SiO2/HfO2 (amorphous, oxide dipole layer with Ba/Ag = 75/25) by r²SCAN (remark: a learned potential made the glass) => shift in threshold voltage -1.36 V, added stack thickness Δt 2.83 Å, energy per cation with respect to the bulk crystalline oxide -1.15 eV
tetragonal LiOH(001) grown on cubic GaP(100) by r2SCAN+rVV10 => W_sep 0.423 J/m2, shortest nearest-neighbour distance across the interface 1.97 Å, interfacial dipole -2.94 eV
tetragonal Ba2Nb5O9(001) grown on fcc Cu(111), coincidence cell 2 by r2SCAN+rVV10 => W_sep 1.38 J/m2, shortest nearest-neighbour distance across the interface 2.25 Å, contact potential difference Φ(Ba2Nb5O9) − Φ(Cu) -1.55 eV
Ru on amorphous ZrO2 by r2SCAN with HSE06 band edges (remark: a learned potential made the glass; doubtful) => p-SBH 3.50 eV
AlNb4C3 MAX phase by r²SCAN => shear modulus 154 GPa, Young's modulus (Y) 376 GPa; vs observed: shear modulus = 127 GPa, Young's modulus = 306 GPa (413 MAX phase)
monolayer α-In2Se3 (tetrahedral In down) on Ir(111) by r2SCAN+rVV10 with HSE06 band edges (remark: this method failed a lab check: a barrier's change between two contacts, against spectra) => n-SBH 0.624 eV, p-SBH 0.913 eV
orthorhombic ScGe(010) grown on orthorhombic Ir3Si4(100) by r2SCAN+rVV10 => W_sep 2.66 J/m2, shortest nearest-neighbour distance across the interface 2.43 Å, contact potential difference Φ(ScGe) − Φ(Ir3Si4) -2.05 eV
α-Al(100) grown on cubic RbCl(100) by r2SCAN+rVV10 (remark: this method failed a lab check: work of separation) => W_sep 0.224 J/m2